LiI (Pm-3m) by SCAN -> V/N 29.3 A^3/atom [observed: LiI (Fm-3m): volume = 27.00 Å³/atom (diffraction)]
cooperite (PtS), +1.5% uniaxial deformation along [001] by GFN1-xTB (tight binding) (remark: doubtful: it relaxed to a cell whose proportions differ from the given one's by over 8%) -> V/N 18.6 A^3/atom [observed: unstrained PtS (P42/mmc): volume = 18.36 Å³/atom (diffraction)]
L10 TiGa (P4/mmm) by r²SCAN -> V/N 15.4 A^3/atom
cubic LaN2 (lanthanum nitride) (No. 225) by GGA-PBEsol -> V/N 15.9 A^3/atom
trigonal Ba3Zn2Cd intermetallic (No. 164) by PET-OMAD-S (machine-learned potential) -> V/N 33.3 A^3/atom
beta-tin Si by SCAN -> V/N 15.1 A^3/atom [observed: Si (Fd-3m): volume = 20.02 Å³/atom (298 K, diffraction)]
zinc-blende InAs by GGA-PBEsol -> V/N 28.2 A^3/atom [observed: volume = 27.79 Å³/atom (diffraction)]
alpha-MoB2, P = 12 GPa by GGA-PBEsol -> V/N 8.3 A^3/atom [observed: MoB2 (P6/mmm) at ambient pressure: volume = 8.27 Å³/atom (diffraction)]
moissanite-6H (SiC), initial symmetry P63mc, configuration 2 by MEAM (force field) -> V/N 10.4 A^3/atom [observed: volume = 10.36 Å³/atom (6-layer polytype, diffraction)]
cubic Mg2 O4 Si1 (No. 227), biaxially strained by -1.6% in the (001) plane by GGA-PBEsol -> V/N 9.2 A^3/atom [observed: unstrained Mg2 O4 Si1 (Fd-3m): volume = 9.36 Å³/atom (diffraction)]
alpha′-Ag3In (No. 221) by revPBE -> V/N 19.5 A^3/atom [observed: volume = 17.79 Å³/atom (diffraction)]
CsCl-type IrAl by GGA-PBEsol -> V/N 13.4 A^3/atom
tetragonal ordered AlAs0.5Sb0.5 (No. 115), P = 3 GPa by r²SCAN -> V/N 25.0 A^3/atom
tetragonal Al1 As1 B2 P2 (No. 119) by LDA -> V/N 14.6 A^3/atom
tetragonal Al2 As2 In1 P1 (No. 119) by PBEsol+D3(BJ) -> V/N 23.0 A^3/atom
rhombohedral ordered In0.5Sc0.5N (No. 160) by PET-OMAD-S (machine-learned potential) -> V/N 14.8 A^3/atom
rhombohedral Ge1 Mg1 N2 (No. 166), biaxially strained by +1.5% in the (0001) plane by GGA-PBEsol -> V/N 9.7 A^3/atom
YB6 (Pm-3m) by AM05 -> V/N 9.7 A^3/atom
epsilon-HfH2 by PET-MAD-S 1.6 (machine-learned potential) (remark: doubtful: it relaxed to a cell whose proportions differ from the given one's by over 8%) -> V/N 8.7 A^3/atom [observed: volume = 8.77 Å³/atom (diffraction)]
tetragonal Ag2AlGaTe4 (silver aluminum gallium telluride) (No. 82) by GGA-PBEsol -> V/N 29.9 A^3/atom
hcp Cd (No. 194) by revPBE+D3(BJ) -> V/N 20.9 A^3/atom [observed: volume = 21.59 Å³/atom (diffraction)]
NbRuAl2 (I-4m2) by SevenNet-0 (machine-learned potential) -> V/N 15.5 A^3/atom
IrCuAl2 (P4/mmm) by optB88-vdW -> V/N 13.5 A^3/atom
cubic Ba2ZnWO6 (barium zinc tungsten oxide) (No. 225) by PET-OMAD-S (machine-learned potential) -> V/N 13.3 A^3/atom [observed: volume = 13.37 Å³/atom (diffraction)]
BN (F-43m), +2% biaxial strain in the (111) plane by LDA -> V/N 5.9 A^3/atom [observed: unstrained BN (F-43m): volume = 5.91 Å³/atom (diffraction)]
Zr2N2S (P-3m1), -1% biaxial strain in the (0001) plane by PET-MAD-S 1.6 (machine-learned potential) -> V/N 14.4 A^3/atom [observed: unstrained Zr2N2S (P-3m1): volume = 14.43 Å³/atom (diffraction)]
NbTaCo6 (P-6m2) by GGA-PBE -> V/N 12.0 A^3/atom
hexagonal LaAuSn intermetallic (No. 186) by SevenNet-0 (machine-learned potential) -> V/N 26.8 A^3/atom
γ-VH2 (No. 225) by r²SCAN -> V/N 6.1 A^3/atom [observed: volume = 6.49 Å³/atom (diffraction)]
Heusler TiRu2Al (Fm-3m) by r²SCAN -> V/N 13.9 A^3/atom
Hg2TeS (P-4m2) by r²SCAN -> V/N 30.7 A^3/atom
Li2AuSn (F-43m) by LDA -> V/N 16.2 A^3/atom [observed: volume = 16.68 Å³/atom (diffraction)]